Computed values

Task: estimate the LDA result for AlBP$_2$ (R3m) (uniaxial strain ε = +2% along [0001]).
Answer: volume per atom 15.7 Å3/atom

Task: estimate the LDA result for Ga$_4$Ni$_3$CoGe$_4$ (I$\bar{4}$2m) (uniaxial strain ε = -3.6% along [110]).
Answer: density of states N(E) averaged over approximately E$_F$ ± 0.4 eV 0.486 states/eV per atom

Q: What does LDA give for PdAs$_2$ (C2/c)?
A: The Voigt–Reuss–Hill shear modulus is 45.81 GPa, the VRH-averaged elastic modulus E is 118.8 GPa, the isotropic Poisson ratio (VRH) is 0.296, the longitudinal sound velocity v$_l$ (polycrystalline) is 4.594 km/s and the isotropic aggregate V$_S$ is 2.471 km/s.

Q: What does MACE-MPA-0 (machine-learned potential) give for ordered Ba$_{0.75}$Ca$_{0.25}$AgSn (C2)?
A: The E$_{form}$ is -0.52 eV per atom.

Task: estimate the M05 result for ordered LaBr$_2$I$_{0.5}$Cl$_{0.5}$ (Amm2) ([010]–[100] shear strain: +3.6%).
Answer: calculated minimum direct energy gap 4.346 eV

Q: What does PBEsol give for In$_2$LiSbS$_2$ (I$\bar{4}$m2) (remark: without LO-TO splitting)?
A: The highest-frequency Γ mode without LO–TO splitting is 387 cm^-1.

Task: estimate the DD-PBE0 result for LaHBrI (P6$_3$mc).
Answer: calculated minimum direct energy gap 5.006 eV

Q: What does PBEsol give for AgNi$_2$Ta (P4/mmm)?
A: The volume per atom is 13.9 Å3/atom.

Q: What does r²SCAN give for GaAl$_3$PNAs$_2$ (Amm2)?
A: The mean interatomic distance between phosphorus and its 4 nearest neighbouring atoms is 2.345 Å.

Q: What does r²SCAN give for Al$_2$Se$_5$ (I4/m) (+2% strain along the [100] axis, no transverse cell relaxation)?
A: The ⟨d$_{NN}$⟩ is 2.453 Å, the shortest Se nearest-neighbour distance is 2.416 Å and the maximum distance from Se to its first-shell neighbors is 2.691 Å.

Task: estimate the HSEsol result for L10 PdMn.
Answer: calculated bandgap energy 0.00 eV

Task: estimate the v2-sregTM result for Fe$_2$MnGd$_2$ (Immm) (2.5 GPa).
Answer: calculated bandgap energy 0.00 eV

Q: What does HSE12s give for spinel Ni$_2$GeO$_4$?
A: The volume per atom is 9.8 Å3/atom.

Q: What does r²SCAN give for Cd$_3$BeTe$_4$ (Amm2)?
A: The calculated bandgap energy is 1.47 eV.

Task: estimate the PBEsol result for ordered Zn$_{0.2}$Hg$_{0.8}$Se (I$\bar{4}$m2).
Answer: c$_{44}$ 24.13 GPa, isotropic Poisson ratio (VRH) 0.364, longitudinal sound velocity v$_l$ (polycrystalline) 3.140 km/s, isotropic aggregate V$_S$ 1.453 km/s and elastic-constant Debye temperature T$_D$ 161.6 K

Q: What does r²SCAN give for ordered PbSe$_{0.8}$Te$_{0.2}$ (R$\bar{3}$m) (2 GPa)?
A: The lowest zone-center optical phonon frequency (negative if imaginary) is 32.57 cm^-1.

Q: What does PBEsol give for SrLiAs (P$\bar{6}$m2)?
A: The c$_{13}$ is 10.36 GPa, the c$_{33}$ is 90.58 GPa, the c$_{44}$ is 19.28 GPa, the isotropic Poisson ratio (VRH) is 0.214, the longitudinal sound velocity v$_l$ (polycrystalline) is 4.461 km/s and the isotropic aggregate V$_S$ is 2.690 km/s.

Task: estimate the PBEsol0 result for PbCsCO$_3$F (P$\bar{6}$m2) (+1.5% isotropic strain within the (0001) plane) (remark: without LO-TO splitting).
Answer: highest-frequency Γ mode without LO–TO splitting 1484 cm^-1
Experiment gives unstrained PbCsCO3F (P-6m2) a highest zone-centre phonon of 1407 cm⁻¹ (vibrational spectroscopy).

Task: estimate the HSE06 result for Sn$_4$CdSeTe$_4$ (I4mm).
Answer: volume per atom 30.4 Å3/atom

Task: estimate the GFN1-xTB (tight binding) result for NiAs-type AlP (P63/mmc) (at 8 GPa) (remark: without LO-TO splitting).
Answer: highest-frequency Γ mode without LO–TO splitting 306 cm^-1

Q: What does HSE06 give for Y2ZnAl (P4/mmm)?
A: The lowest zone-center optical phonon frequency (negative if imaginary) is 117.3 cm^-1.

Q: What does HISS give for BaCsBr$_3$ (I4/mcm) (remark: without LO-TO splitting)?
A: The highest-frequency Γ mode without LO–TO splitting is 145 cm^-1.

Task: estimate the vdW-DF result for Ag2CO3 (P21/m) (+2.25% shear strain between [001] and [010]).
Answer: calculated bandgap energy 0.59 eV
As measured, unstrained Ag2CO3 (monoclinic, P21/m) has a band gap of 2.5 eV.

Q: What does r2SCAN+D3(BJ) give for ordered PtS$_{0.5}$Se$_{1.5}$ (Cm) (2 GPa)?
A: The density of states N(E) averaged over approximately E$_F$ ± 0.2 eV is 0.155 states/eV per atom.